Crystal & Symmetry & Case & Theory & Remark & Result & experimental value \\
\hline
Bi2Te2Se & R-3m & sheet, 3 layers & SCAN & - & ionization potential (IP) 5.08 eV & - \\
trigonal ordered Ga$_{0.5}$Al$_{0.5}$P(11-20) surface & #156 & 7.8 Å thin film & LAK & doubtful: it includes the strain energy of another functional's geometry & surface energy σ 0.90 J/m2 & - \\
rhombohedral In$_{4}$Te$_{3}$(10-11) surface & #166 & 7.4 Å thin film & DFT (PBEsol) & - & average nearest-neighbor distance 2.973 Å; extent of the slab's atomic coordinates along the surface normal 7.003 Å; shortest interatomic distance 2.875 Å & - \\
NaAlO2 & Pna21 & (010) surface, 3.5 Å film & PET-OMat-S (machine-learned potential) & - & surface energy σ 1.36 J/m2 & - \\
orthorhombic ordered HgS$_{0.2}$Te$_{0.8}$ & #44 & - & DFT-LDA & - & mean atomic volume 31.9 Å³ per atom & - \\
SiGe & R-3m & (10-10) surface, 6.9 Å film, hydrogen-capped & HSE06@PBE & - & theoretical direct band gap 2.190 eV & - \\
Ta2W2Se5Te3 & P3m1 & - & PBE+D3(BJ) & - & cell parameter a 3.408 Å; cell parameter along the c axis 26.30 Å & - \\
Ni & Fm-3m & - & DFT (PBE) & - & density of states within about 0.4 eV of the Fermi energy 1.536 states/eV per atom; DOS spin polarization near E$_{F}$ -68.98 %; maximum local spin moment 0.657 μB & ordered moment 0.62 μB (for Ni, neutron scattering) \\
monoclinic InLiBr$_{2}$I$_{2}$ & #10 & tin substituting for indium, 1 of 4 replaced & SevenNet-l3i5+D3(BJ) (machine-learned potential) & - & energy of substitution 0.48 eV & - \\
L10 PdCo & - & - & DFT (PBE) & - & ⟨ρλ⟩ (orientational average) 6.356 10⁻¹⁶ Ω m²; basal-plane resistivity scaling figure of merit (ρ$_{0λ}$) 6.346 10⁻¹⁶ Ω m²; ρλ along the c-axis 6.378 10⁻¹⁶ Ω m²; ΔH$_{mix}$ from the Fm-3m end members Pd and Co 63.02 meV per atom & - \\
chalcopyrite GaAgSe$_{2}$ & - & - & DFT (PBEsol) & doubtful: it includes the strain energy of another functional's geometry & heat of formation -0.40 eV per atom & formation enthalpy -239.4 kJ/mol (298 K, EMF) \\
monoclinic ordered Mg$_{0.5}$Zn$_{0.5}$Bi$_{2}$O$_{6}$ & #6 & - & MACE-MPA-0 (machine-learned potential) & - & incompressibility 81 GPa & - \\
cubic SnBaO$_{3}$ & #221 & strontium substituting for barium, 1 of 7 replaced & DFT (PBEsol) & - & energy of substitution 0.19 eV & - \\
PdAg2 & C2/m & (100) surface, 9.2 Å film & DFT (PBEsol) & - & surface energy σ 1.21 J/m2 & - \\
orthorhombic NiCoFe$_{2}$ & #47 & - & PET-OMat-S (machine-learned potential) & - & heat of formation 0.00 eV per atom & - \\
monoclinic Al$_{3}$Cu$_{5}$ & #12 & manganese substituting for copper (next to 2 Al and 10 Cu), 1 of 15 replaced & RPBE & - & density of states within about 0.4 eV of the Fermi energy 0.335 states/eV per atom; DOS spin polarization near E$_{F}$ -10.30 %; net μ$_{spin}$ per cell 3.707 μB; maximum local spin moment 3.336 μB & - \\
TaGe2 & P6222 & (0001) surface, 4.5 Å film & DFT (PBE) & doubtful: it includes the strain energy of another functional's geometry & surface energy σ 1.56 J/m2 & - \\
rocksalt PbTe & - & neutral interstitial lithium, lead-rich, 32 atoms/cell & MACE-MPA-0 (machine-learned potential) & - & E$_{f}$ -0.78 eV & - \\
orthorhombic ordered Mg$_{0.5}$Cd$_{0.5}$GaAlO$_{4}$ & #44 & neutral magnesium antisite on the aluminum site, 28 atoms/cell & HSE06 hybrid DFT & - & theoretical largest energy gap near the Fermi level 4.024 eV; theoretical E$_{LUMO}$ − E$_{HOMO}$ 0.000 eV; net μ$_{spin}$ per cell 1 μB; maximum local spin moment 0.206 μB & - \\
tetragonal ordered Sn$_{0.5}$Ge$_{0.5}$Sb(110) surface & #122 & 5.7 Å thin film & DFT-LDA & - & WF 4.59 eV & - \\
rhombohedral GeSb$_{2}$SeTe$_{3}$ & #160 & two-dimensional structure, layer count 1 & rVV10 & - & theoretical direct band gap 0.738 eV & - \\
tetragonal AlCsO$_{2}$ & #141 & silicon substituting for aluminum, biaxial ε$_{∥}$ = -1% on (001), doping level 1/8 & DFT-LDA & doubtful & net μ$_{spin}$ per cell 0.193 μB; maximum local spin moment 0.004 μB & - \\
tetragonal spinel Cr$_{2}$NiO$_{4}$ & - & gold substituting for nickel, 1 of 4 replaced & DFT (PBEsol) & - & energy of substitution 2.27 eV & - \\
monoclinic SnHfSe$_{4}$ & #10 & - & r2SCAN+D3(BJ) & - & mean atomic volume 25.9 Å³ per atom & - \\
trigonal ordered Cd$_{0.5}$Zn$_{0.5}$S(11-20) surface & #156 & 7.9 Å thin film & DFT (PBEsol) & - & ionization potential (IP) 6.13 eV & - \\
TiSi2 & - & (001) film, about 7 Å thick & DFT (PBEsol) & - & density of states within about 0.2 eV of the Fermi energy 0.453 states/eV per atom & - \\
Bi$_{3}$La & - & (111) thin film, thickness ≈ 9 Å & r2SCAN+rVV10 & doubtful & density of states within about 0.2 eV of the Fermi energy 0.498 states/eV per atom & - \\
Mg2ZnO3 & Immm & (010) surface, 4.3 Å film & SevenNet-0 (machine-learned potential) & - & surface energy σ 0.82 J/m2 & - \\
monoclinic ordered Hf$_{0.5}$Ti$_{0.5}$O$_{2}$(100) surface & #12 & 15.1 Å thin film & DFT (PBEsol) & - & electron affinity 3.75 eV & - \\
trigonal ordered Mg$_{0.5}$Cd$_{0.5}$Te(11-20) surface & #156 & 6.9 Å thin film & DFT (PBEsol) & - & average nearest-neighbor distance 2.751 Å; extent of the slab's atomic coordinates along the surface normal 4.980 Å; shortest interatomic distance 2.721 Å & - \\
HfZrO4 & P21 & (100) surface, 10.1 Å film & DFT (PBE) & doubtful: it includes the strain energy of another functional's geometry & surface energy σ 1.78 J/m2 & - \\
monoclinic ZrS$_{2}$ & #14 & - & DFT (PBEsol) & - & theoretical direct band gap 0.849 eV & - \\